As2 Ir4 K1 Si1 (space group P4/mmm), treated as non-magnetic; r2SCAN meta-GGA; cell volume per atom: 18.8 Å³/atom
HfSe2 (space group P6322), no spin; DFT (PBE); heat of formation: -1.13 eV per atom
PtCOCl2 (space group P-4); r2SCAN+D4; mass per unit volume: 4.35 g/cc; signed distance to the hull of all other phases (positive above): 59 meV/atom
Nb2Fe2SnTe (space group I-42d); r2SCAN+rVV10; net spin moment: 0.00 μ_B/atom
cesium potassium nickel arsenide CsKNiAs2 (space group Pmma); HSE06 hybrid DFT; computed E_g: 1.53 eV
barium cadmium arsenide Ba2CdAs2 (space group Ibam); HSE06 hybrid DFT; computed direct gap E_g^dir: 1.42 eV
lithium metatitanate (space group Cmc21); r2SCAN+U; cell volume per atom: 11.0 Å³/atom [expt.: Li2TiO3 (C2/c): volume = 8.86 Å³/atom (diffraction)]
lanthanum manganese tantalum oxide La3Mn2Ta2O12 (space group P1); DFT (PBE); heat of formation: -2.80 eV per atom
potassium iron selenide KFeSe2 (space group C2/c); r2SCAN+rVV10; heat of formation: -0.91 eV per atom
Br7 F3 Nb2 (space group C2); r2SCAN+rVV10; heat of formation: -1.70 eV per atom
B7 Co4 Ta7 Te2 (space group Cm); r2SCAN+rVV10; cell volume per atom: 13.1 Å³/atom
Na6 O2 Se1 (space group Fm-3m); r2SCAN meta-GGA; cell volume per atom: 20.5 Å³/atom
Fe4Co2IrPd (space group P4/mmm); r2SCAN meta-GGA; heat of formation: -0.11 eV per atom
Y-Mn-Co compound Y2Mn5Co12 (space group R-3m); r2SCAN meta-GGA; cell volume per atom: 13.5 Å³/atom
Ba2AuO2Cl (space group R-3m); r2SCAN+rVV10; computed E_g: 2.54 eV
Li2AgP (space group P63/mmc); r2SCAN meta-GGA; mass per unit volume: 4.08 g/cc; signed distance to the hull of all other phases (positive above): 5 meV/atom; crystal binding energy relative to isolated atoms: 2.90 eV per atom; D(E_F): 0.06 per eV per atom